Benchmark for La6Pd6P17 (I-43m)

### Volume
| source | value | notes |
|---|---|---|
| lab | 19.46 Å³/atom | diffraction |
| r²SCAN | 19.82 Å³/atom | calculated |